Computed values

When tetragonal Mg$_3$ZrIr$_4$ (P4/mmm) is calculated with SevenNet-0 (machine-learned potential), the volume per atom is 16.2 Å³ per atom.

When antiperovskite Ca$_3$SnO (-0.75% biaxial strain in the (111) plane) is calculated with CHGNet 0.3.0 (machine-learned potential), the volume per atom is 22.8 Å³ per atom. Experiment gives unstrained Ca3SnO (Pm-3m) a volume of 22.59 Å³/atom (diffraction).

When tetragonal Mo$_3$RhPt$_2$ (P4/mmm) is calculated with PET-OMat-S (machine-learned potential), the bulk modulus B$_0$ is 262 GPa.

When Ir2PtNi (I-4m2) is calculated with DFT (r2SCAN), the frequency of the lowest Γ-point optical mode (negative values denote imaginary frequencies) is 138.8 1/cm.

We ran DFT (PBEsol) on rhombohedral MgSc$_2$HfO$_6$ (R3) (remark: doubtful) and found that its average electron effective mass is 2.12 mₑ.

We ran hybrid DFT (HSE06) on BaCrSO (P21/m) and found that its heat of formation is -1.91 eV/atom.

We ran DFT (PBEsol) on AgZr6Al (P4/mmm) (on the lattice of MgZr6Al) and found that its mean density of states in a window of roughly ±0.2 eV centred on E$_F$ is 0.969 states/eV per atom.

When cubic LaZn (Pm-3m) is calculated with DFT-LDA, the mean density of states in a window of roughly ±0.2 eV centred on E$_F$ is 0.986 states/eV per atom, the ⟨v$_F$⟩ is 4.482 10⁵ m/s, the VRH shear modulus G is 26.92 GPa, the VRH-averaged elastic modulus E is 69.95 GPa, the C11 is 77.24 GPa and the C12 is 48.37 GPa.